Calculated properties

Zn20Si20AsN39 (space group P1, no. 1)
functional: r2SCAN
volume: 10.5 Å³/atom

lanthanum scandium indium fluoride (LaSc7In8F48) (space group R-3, no. 148)
functional: r2SCAN0
volume: 16.0 Å³/atom

Ca3SbO (space group Pm-3m, no. 221)
functional: r2SCAN
shear modulus: 36 GPa
Young's modulus: 90 GPa

Mg15V2O18 (space group P-31m)
functional: HSE06
calculated band gap: 2.96 eV

calcium yttrium germanide (Ca3Y7Ge6) (space group P312, no. 149)
functional: r2SCAN
density: 4.76 g/cm³
energy above competing phases: 17 meV/atom
cohesive energy: 4.52 eV/atom
states at Fermi level: 0.11 per eV per atom

intermetallic ScAu2 (space group I4/mmm, no. 139)
functional: r2SCAN
formation energy: -0.87 eV/atom
lab value: formation enthalpy -250.2 kJ/mol (high-temperature direct synthesis calorimetry)

niobium molybdenum zinc nitride (NbMo2ZnN) (space group P4/nmm, no. 129), (0 0 1) slab
functional: PBEsol
work function: 4.31 eV

magnesium zinc hafnium sulfide (MgZnHfS4) (space group P4122, no. 91)
functional: r2SCAN+rVV10
formation energy: -1.51 eV/atom

LaAs3O9 (space group C2221, no. 20)
functional: r2SCAN
volume: 15.6 Å³/atom

alpha-germanium selenide (space group Pnma, no. 62)
functional: vdW-DF3-opt2
formation energy: -0.25 eV/atom
lab value: formation enthalpy -50.3 kJ/mol (298.15 K, fluorine combustion calorimetry)

Ag2ScS2Cl (space group P-3m1, no. 164), (10-10) slab
functional: r2SCAN
remark: perhaps lowered by a distortion
surface energy: 0.29 J/m2

scandium telluride (ScTe3) (space group P21/m, no. 11), (1 0 -4) slab
functional: vdW-DF-cx
surface energy: 0.31 J/m2

Hf6W3Mo2Re6Zn (space group C2, no. 5)
functional: r2SCAN
density: 15.87 g/cm³
energy above competing phases: 12 meV/atom
cohesive energy: 6.99 eV/atom
states at Fermi level: 0.54 per eV per atom

SiC (space group P63)
functional: r2SCAN
electrons' distance to the next band at their edge: 0.70 eV
holes' least distance to the next band, among the states near their edge: 0.00 eV
hole mass in the lightest direction: 0.50 mₑ
hole mass in the heaviest direction: 3.44 mₑ
distance from the holes' edge to the other spin's: 0.00 eV
holes' distance to the next band at their edge: 0.07 eV
lab value: SiC (phase not stated): hole mass 1 m_e

strontium platinum oxide (Sr2PtO3) (space group Pmm2, no. 25), (0 1 0) slab
functional: r2SCAN+rVV10
surface energy: 0.87 J/m2

Na4HgTe2 (space group P4/mmm)
functional: r2SCAN
shear modulus: 14 GPa
Young's modulus: 35 GPa

KMoO3 (space group Cmmm)
functional: r2SCAN
remark: the magnetic order is undecided
net magnetic moment: 0.00 μB/atom

LaSF (space group P63/mmc), (10-10) surface
functional: r2SCAN
surface energy: 0.59 J/m2

Ruddlesden–Popper Sr2FeO3F
functional: r2SCAN+U
elongation of the equilibrium shape: 1
flatness of the equilibrium shape: 1.49
mean surface energy of the equilibrium shape: 0.75 J/m²
formation energy of a 5 nm particle: -2.821 eV per atom

Cs6K3Al3H4F14 (space group Immm, no. 71)
functional: r2SCAN
bulk modulus: 37 GPa

HfTi2N3 (space group P63/mmc)
functional: r2SCAN
volume: 10.2 Å³/atom

magnesium titanium oxide (Mg2Ti7O15) (space group P21/m, no. 11), V_O^{0} defect, O-rich
functional: r2SCAN
formation energy: 5.62 eV

Ca3Mn2O5 (space group R-3m)
functional: HSE06
formation energy: -2.53 eV/atom

Y2Te2Se (space group R-3m, no. 166)
functional: optB86b-vdW
volume: 31.3 Å³/atom